Computed values

crystal; symmetry; system; lab value; method; remark; mean atomic volume [Å³ per atom]
ZrNbMo; Imma, #74; -; -; r²SCAN+SOC; -; 19.2
HfAu4Zn3; P4/mmm; -; -; PET-OMAD-S (machine-learned potential); -; 16.3
rock-salt TiN; Fm-3m; -2.4% biaxial strain in the (111) plane; unstrained TiN (Fm-3m): volume = 9.49 Å³/atom (diffraction); GFN1-xTB (tight binding); -; 8.9
CsRbPb2Br6; Pmn21, #31; -; -; r2SCAN meta-GGA; -; 37.2
BaVO2; R-3m; -; -; DFT-LDA; "not the ground state; doubtful"; 13.0
TaNbC; P-1; -; -; HSE06 hybrid DFT; -; 13.8
AgMnInTe3; P1, #1; -3% biaxial strain in the (100) plane; -; PET-OMat-S (machine-learned potential); -; 32.9
CuIn; P6/mmm, #191; -; -; HSE06 hybrid DFT; -; 18.8
NbV2Rh3; P4/mmm, #123; -; -; SCAN; -; 14.0
Sr2H4SeS3; Cm, #8; -3% uniaxial strain along [001]; -; r²SCAN+D3(BJ); -; 22.2
Sr3Sc2O5S; P4/mmm, #123; -; -; r²SCAN+D3(BJ)-ATM; -; 16.1
BeS; P-3m1, #164; -; -; SevenNet-0+D3(BJ) (machine-learned potential); -; 16.0